Formula, Symmetry, Case, experimental value, Method, Remark, Result
MnNbO4, Cmmm, -, -, r2SCAN, not the ground state, calculated band gap 0.26 eV
FePt3B4, Pm, -, -, PBEsol, -, density 14.35 g/cm³; mean distance to the nearest neighbour 1.997 Å; lattice constant a 4.124 Å; lattice constant b 3.189 Å; lattice constant c 6.181 Å; β of the conventional cell 103.1 °
ordered Sc0.75In0.25N, Pm-3m, -, -, PBE, doubtful, bulk modulus 188 GPa
CeNi4Al, Cmmm, -, -, PBE, -, formation energy -0.50 eV/atom
GaGe2SbTe5, P3m1, -, -, MACE-MPA-0 (machine-learned potential), doubtful: it includes the strain energy of another functional's geometry, formation energy -0.15 eV/atom
molybdenum, -, at 12 GPa, Mo (Im-3m) at ambient pressure: volume = 15.58 Å³/atom (diffraction), CHGNet 0.3.0 (machine-learned potential), -, volume 15.3 Å³/atom
Al3P2As, Cm, -, -, PBEsol, -, hole mass (harmonic mean over directions) 0.305 m_e; shear modulus (Hill average) 43.57 GPa; Young's modulus (Hill average) 111.0 GPa; highest zone-centre vibration of the computed cell 431.0 cm⁻¹; energy relative to the Imm2 order 1.684 meV/atom
C14 TiFe2, -, -2.4% biaxial strain in the (0001) plane, -, WC, -, magnetic moment 0.25 μB/atom
tetragonal BaTiO3, P4mm, +0.75% biaxial strain in the (001) plane, "unstrained BaTiO3 (P4mm): volume = 12.81 Å³/atom (298 K, diffraction)", PBEsol, -, volume 12.8 Å³/atom
Ag6ZnSn, Pmm2, -2.4% biaxial strain in the (100) plane, -, AM05, -, density of states within about 0.2 eV of the Fermi level 0.319 states/eV per atom
FeSi-type PtAl, -, -, -, optB88-vdW, -, volume 14.9 Å³/atom
ZrTi2NbN4, P2/m, -, -, LDA, -, density of states within about 0.2 eV of the Fermi level 0.414 states/eV per atom
Bi2SbGaTe6, Cm, -0.75% biaxial strain in the (100) plane, -, rev-vdW-DF2, -, lattice constant a 20.68 Å; lattice constant b 4.255 Å; lattice constant c 7.433 Å; density 7.056 g/cm³; mean distance to the nearest neighbour 2.953 Å; shortest distance from Sb to its first shell of neighbours 2.966 Å
As6SSe4Te4, -, isolated sheet, -, PET-OMat-S+D3(BJ) (machine-learned potential), -, formation energy -0.02 eV/atom
YV3Fe4O12, C2/m, -, -, r2SCAN, -, largest spin moment on one atom 4.040 μB
La2NiAlO6, P4/mmm, -, -, PBEsol, doubtful, magnetic moment 0.04 μB/atom
In4Te2SeS, P3m1, -, -, SevenNet-l3i5+D3(BJ) (machine-learned potential), -, shear modulus (Hill average) 9.61 GPa; Young's modulus (Hill average) 25.57 GPa; elastic constant C11 48.04 GPa; elastic constant C12 23.42 GPa; elastic constant C13 14.76 GPa; elastic constant C33 31.98 GPa
ordered Ta1.5Nb0.5O5, Pm, +3.6% biaxial strain in the (001) plane, -, LDA, -, volume 18.0 Å³/atom
WNi, P4/mmm, -1.6% biaxial strain in the (001) plane, -, LDA, -, volume 12.5 Å³/atom
Hf2TaGeO8, Pmm2, -, -, rSCAN, -, density of states within about 0.4 eV of the Fermi level 0.171 states/eV per atom
Ga2AlSb3, P3m1, -, -, PBE+D3(BJ), -, calculated smallest direct gap 0.324 eV
Pb4Sn3Se7, R-3m, -, -, vdW-DF, -, formation energy -0.63 eV/atom
aluminum tantalate, Cmc21, +2.25% shear strain between [001] and [010], -, PBE, -, calculated smallest direct gap 3.425 eV
Ga2AlP3, Cmc21, Cmc21 order with 44% unlike pairs, -, HSE06@PBE, -, calculated band gap 2.31 eV